formula; symmetry; case; method; result; measured
LuPdCuSn; F-43m; on the lattice of ScPdCuSn; hybrid DFT (HSE06); "density of states within about 0.2 eV of the Fermi level 0.228 states/eV per atom; mean Fermi velocity 7.704 10⁵ m/s"; -
WAlO4; C2/m; +0.5% biaxial strain in the (010) plane; DFT (r2SCAN); volume 10.0 Å³/atom; unstrained WAlO4 (C2/m): volume 9.78 Å³/atom (diffraction)